Calculated properties

Calculations on Au2MgSnY2 (space group P3m1) with PET-OMat-S (machine-learned potential) yield an elastic constant C44 of 37.35 GPa, a Poisson's ratio (Hill average) of 0.347, a longitudinal speed of sound in a polycrystal of 3.359 km/s, a transverse speed of sound in a polycrystal of 1.624 km/s and an elastic Debye temperature of 188.6 K.
Calculations on L12 FePd3 with DFT (PBE) yield an elastic constant C44 of 93.29 GPa, a largest spin moment on one atom of 3.297 μB, a Poisson's ratio (Hill average) of 0.324, a longitudinal speed of sound in a polycrystal of 4.944 km/s, a transverse speed of sound in a polycrystal of 2.524 km/s and an elastic Debye temperature of 343.8 K. When it is measured, the C44 is 90 GPa (L12 ordered (Cu3Au type), 80 K) and the ordered moment is 3.1 μB (Cu3Au type, for Fe, atomically ordered, neutron diffraction).